Computed values

[DFT (PBEsol)] strontium nitride iodide (R-3m, no. 166), substitutional sulfur on the nitrogen site (SN), 1 of 7 replaced: lattice constant a = 4.019 Å, lattice parameter c = 22.96 Å, average distance from the dopant site to its 6 nearest neighbors = 2.900 Å, ΔV_atom/V_atom = 2.318 %
[r2SCAN meta-GGA] tantalum niobium silicide Ta₂NbSi₆ (C222, no. 21): lattice constant a = 4.786 Å, b = 8.290 Å, lattice parameter c = 6.563 Å
[PBE+D3(BJ)] niobium molybdenum sulfide NbMoS₄ (P-6m2, no. 187), substitutional bismuth on the sulfur site (BiS) (next to 3 Mo), Bi doping level: 6.25%: lattice constant a = 3.236 Å, lattice parameter c = 12.09 Å, average distance from the dopant site to its 3 nearest neighbors = 2.937 Å, ΔV_atom/V_atom = 2.010 %
[DFT (PBE)] manganese zinc chloride MnZnCl₄, two-dimensional structure: lattice constant a = 3.651 Å, b = 6.342 Å, avg. NN distance rNN = 2.505 Å, distance between the outermost atomic planes = 2.767 Å, mean separation ⟨d⟩ between manganese and its 6 closest neighbors = 2.541 Å
[DFT (PBE)] thortveitite-type magnesium pyroarsenate: lattice constant a = 6.614 Å, b = 8.675 Å, lattice parameter c = 4.842 Å, β (conventional cell) = 103.3 degrees [measured: a = 6.567, b = 8.524, c = 4.739 Å (X-ray diffraction, on the paper's own axes)]
[DFT (PBE)] intermetallic LiMg₂ (P6₃/mmc, no. 194): lattice constant a = 3.151 Å, lattice parameter c = 15.12 Å, density = 1.419 g/cm³, avg. NN distance rNN = 3.064 Å, separation of the closest pair of atoms = 3.064 Å
[r2SCAN meta-GGA] tantalum tungsten silicide Ta₂WSi₆ (C222, no. 21), substitutional tin on the silicon site (SnSi) (next to 9 Si, 2 Ta and 3 W), Sn doping level: 4.17%: lattice constant a = 4.735 Å, b = 8.299 Å, lattice parameter c = 6.563 Å, average distance from the dopant site to its 14 nearest neighbors = 2.898 Å, ΔV_atom/V_atom = 1.870 %
[DFT (PBEsol)] ordered Ba₀.₅Sr₀.₅TiO₃ (Fm-3m, no. 225): lattice constant a = 7.876 Å, density = 5.665 g/cm³, avg. NN distance rNN = 2.132 Å, mean separation ⟨d⟩ between titanium and its 6 closest neighbors = 1.969 Å
[r2SCAN meta-GGA] ordered Ge₀.₇₅Sn₀.₂₅ (P-4m2, no. 115), substitutional aluminum on the germanium site (AlGe) (next to 4 Ge), Al doping level: 16.7%: lattice constant a = 4.187 Å, lattice parameter c = 5.919 Å, average distance from the dopant site to its 4 nearest neighbors = 2.508 Å, ΔV_atom/V_atom = 0.697 %
[DFT (PBE)] Cs₂BiSbO₄ (C2, no. 5), substitutional nitrogen on the oxygen site (NO) (next to 1 Sb), N doping level: 6.25%: lattice constant a = 8.417 Å, b = 9.980 Å, lattice parameter c = 5.918 Å, mean dopant–nearest-neighbour distance = 2.014 Å, ΔV_atom/V_atom = 1.065 %
[DFT (PBE)] ordered In₀.₅Ga₀.₅P₀.₅As₀.₅ (Cm, no. 8), substitutional tellurium on the arsenic site (TeAs) (next to 3 Ga and 1 In), Te doping level: 25%: lattice constant a = 13.96 Å, b = 4.223 Å, lattice parameter c = 7.267 Å, average distance from the dopant site to its 4 nearest neighbors = 2.791 Å, ΔV_atom/V_atom = 5.601 %
[DFT (PBEsol)] ordered In₀.₅Al₀.₅Sb (R3m, no. 160), substitutional tin on the antimony site (SnSb) (next to 3 Al and 1 In), 1 of 14 replaced: lattice constant a = 4.467 Å, lattice parameter c = 22.10 Å, average distance from the dopant site to its 4 nearest neighbors = 2.690 Å, ΔV_atom/V_atom = -0.131 %
[PBE+D3(BJ)] tungsten molybdenum rhenium selenide WMo₂ReSe₈ (Pmm2, no. 25): lattice constant a = 3.256 Å, b = 12.77 Å, lattice parameter c = 5.679 Å
[r2SCAN meta-GGA] strontium titanium tantalum oxide Sr₂TiTaO₆ (P4/mmm, no. 123), substitutional hafnium on the titanium site (HfTi), 1 of 4 replaced: lattice constant a = 4.006 Å, lattice parameter c = 8.016 Å, average distance from the dopant site to its 6 nearest neighbors = 2.043 Å, ΔV_atom/V_atom = 1.669 %
[PBE+D3(BJ)] tungsten sulfoselenide (P-6m2, no. 187), substitutional vanadium on the tungsten site (next to 3 S and 3 Se), V doping level: 8.33%: lattice constant a = 3.217 Å, lattice parameter c = 24.75 Å, average distance from the dopant site to its 6 nearest neighbors = 2.416 Å, ΔV_atom/V_atom = -0.634 %
[DFT (PBEsol)] potassium iron arsenide KFe₂As₂ (I4/mmm, no. 139), substitutional manganese on the iron site (MnFe), 1 of 10 replaced: lattice constant a = 3.705 Å, lattice parameter c = 13.84 Å, average distance from the dopant site to its 4 nearest neighbors = 2.368 Å, ΔV_atom/V_atom = 0.643 %
[DFT (PBEsol)] MgCd2ZnO4 (Pm): lattice constant a = 5.279 Å, b = 3.408 Å, lattice parameter c = 6.129 Å
[DFT (PBEsol)] β-silicon nitride, substitutional boron on the silicon site (BSi), 1 of 12 replaced: lattice constant a = 7.570 Å, lattice parameter c = 2.883 Å, average distance from the dopant site to its 4 nearest neighbors = 1.606 Å, ΔV_atom/V_atom = -2.495 %
[r2SCAN meta-GGA] HfTi4N5 (R-3m), C substituting for N (site 3 of 3), 6.67% C: lattice constant a = 3.047 Å, lattice parameter c = 37.21 Å, average distance from the dopant site to its 6 nearest neighbors = 2.115 Å, ΔV_atom/V_atom = 0.435 %
[r2SCAN meta-GGA] YCI, sheet: lattice constant a = 3.909 Å, b = 7.291 Å, distance between the outermost atomic planes = 6.955 Å
[DFT (PBE)] matlockite (PbFCl) (P4/nmm, no. 129): lattice constant a = 4.143 Å, lattice parameter c = 7.370 Å [measured: a = 4.11, c = 7.246 Å]
[r2SCAN meta-GGA] nickel ditelluride (Pa-3, no. 205): lattice constant a = 6.386 Å [measured: a = 6.374 Å (pyrite, synthesized under high pressure)]
[rev-vdW-DF2] ZnSiPAs (R3m, no. 160): lattice constant a = 3.883 Å, lattice parameter c = 18.99 Å
[DFT (PBEsol)] Si2C (Fd-3m): lattice constant a = 8.061 Å, density = 3.458 g/cm³, avg. NN distance rNN = 2.037 Å, separation of the closest pair of atoms = 2.037 Å
[DFT (PBEsol)] ordered Mg₀.₂Cd₀.₈Te (I-4m2, no. 119): lattice constant a = 4.596 Å, lattice parameter c = 32.25 Å
[DFT (PBEsol)] ordered YSc₀.₅Al₀.₅N₂ (R3m, no. 160), substitutional carbon on the nitrogen site (CN) (next to 3 Al and 3 Y), 1 of 16 replaced: lattice constant a = 3.268 Å, lattice parameter c = 31.40 Å, average distance from the dopant site to its 6 nearest neighbors = 2.310 Å, ΔV_atom/V_atom = 0.817 %
[DFT (PBE)] intermetallic Sr₄Bi₃ (I-43d, no. 220): lattice constant a = 10.22 Å [measured: a = 10.101 Å (diffraction)]
[r²SCAN+D3(BJ)] ZrPtSe₃Te (P3m1, no. 156), substitutional bismuth on the tellurium site (BiTe), 1 of 4 replaced: lattice constant a = 3.825 Å, lattice parameter c = 11.63 Å, average distance from the dopant site to its 3 nearest neighbors = 2.737 Å, ΔV_atom/V_atom = -0.796 %
[r2SCAN meta-GGA] CdHgZn3S5 (R3m), Ga substituting for Zn (site 1 of 3), 11.1% Ga: lattice constant a = 3.952 Å, lattice parameter c = 49.39 Å, average distance from the dopant site to its 4 nearest neighbors = 2.362 Å, ΔV_atom/V_atom = 1.728 %
[DFT (PBEsol)] titanium molybdenum nitride TiMoN₂ (P-3m1, no. 164): lattice constant a = 2.833 Å, lattice parameter c = 5.530 Å, density = 7.421 g/cm³, avg. NN distance rNN = 2.128 Å, separation of the closest pair of atoms = 2.114 Å
[DFT (PBE)] lanthanum iron cobalt silicide La₂FeCoSi₂ (P-4m2, no. 115): lattice constant a = 4.032 Å, lattice parameter c = 7.393 Å
[rev-vdW-DF2] ordered Sb₂Se₀.₅Te₂.₅ (C2/m, no. 12), substitutional silicon on the antimony site (SiSb) (next to 2 Se and 4 Te), Si doping level: 25% (remark: doubtful): lattice constant a = 20.43 Å